Task: estimate the MACE-MPA-0 (machine-learned potential) result for Hf$_3$InO (hafnium indium oxide) in Cmcm ((001) biaxial strain, ε = -1.5%).
Answer: total energy per atom referenced to zero strain 5.295 meV atom⁻¹ and avg. in-plane stress (+ = tension) -3.270 GPa

Q: What does DFT-LDA give for Hg$_3$SnSe$_3$Te in Amm2?
A: The density of states within about 0.2 eV of the Fermi energy is 0.304 states/eV per atom.

Q: What does MGGAC give for xenon in Im$\bar{3}$m (under +2.4% shear between [001] and [110]) (remark: doubtful)?
A: The orientationally averaged effective hole mass (harmonic average) is 2.362 m_0.

Task: estimate the r2SCAN meta-GGA result for the Ti-Nb-Pt compound Ti$_2$NbPt in Ama2.
Answer: calculated E$_{gap}$ 0.00 eV

Q: What does SevenNet-l3i5 (machine-learned potential) give for the Ta-Mo compound Ta$_8$Mo in I4/mmm?
A: The G$_{VRH}$ is 29.38 GPa, the Young's modulus (Voigt–Reuss–Hill average) is 84.12 GPa, the elastic constant C$_{11}$ is 248.2 GPa, the elastic constant C$_{12}$ is 182.7 GPa, the elastic constant C$_{13}$ is 183.1 GPa and the elastic constant C$_{33}$ is 249.2 GPa.

Task: estimate the r2SCAN+rVV10 result for Si$_2$CN$_4$ in Aea2 (+0.5% [010] uniaxial strain) (remark: doubtful).
Answer: orientationally averaged effective hole mass (harmonic average) 2.394 m_0

Task: estimate the BEEF-vdW result for KRhF$_6$ (potassium rhodium fluoride) in R$\bar{3}$.
Answer: formation energy -1.98 eV/atom

Q: What does DFT (PBEsol) give for the Ir-Ni-Cu compound IrNi$_3$Cu$_4$ in Cmm2?
A: The density of states within about 0.2 eV of the Fermi energy is 1.205 states/eV per atom, the spin polarisation near the Fermi level is -30.44 %, the G$_{VRH}$ is 78.65 GPa, the Young's modulus (Voigt–Reuss–Hill average) is 210.1 GPa, the maximum spin magnetic moment on a single atom is 0.257 μB and the Poisson's ratio (Voigt–Reuss–Hill average) is 0.336.

Q: What does HSEsol give for Au in Fm-3m (-1.2% uniaxial strain along [110])?
A: The calculated E$_{gap}$ is 0.00 eV.
Measurements on unstrained Au (Fm-3m) find a band gap of 0 eV (a metal, no gap).

Q: What does DFT (PBEsol) give for the Co-Pt-Pd-Ni compound Co$_2$Pt$_2$PdNi in P4mm?
A: The formation energy is -0.04 eV/atom.

Task: estimate the GAM result for Pt$_5$SnP (platinum tin phosphide) in P4/mmm.
Answer: density of states within about 0.2 eV of the Fermi energy 0.376 states/eV per atom

Q: What does DFT-LDA give for ThCu2Sb2 in P-3m1 (+2.25% biaxial strain in the (0001) plane)?
A: The density of states within about 0.2 eV of the Fermi energy is 0.119 states/eV per atom.